Simulation summary

r2SCAN+SOC run on PbO (P63/mmc) finished: V/N = 17.4 Å³ per atom; vs measured: PbO (P4/nmm): volume 19.65 Å³/atom (30 K, diffraction)
OFR2 run on Nb₂Pd (Fmmm), -0.5% biaxial strain in the (100) plane finished: V/N = 16.4 Å³ per atom
HSE06 hybrid DFT run on InB3N4 (Pm) finished: V/N = 8.6 Å³ per atom
r2SCAN meta-GGA run on Pd₅Ge (C2/m) finished: V/N = 14.9 Å³ per atom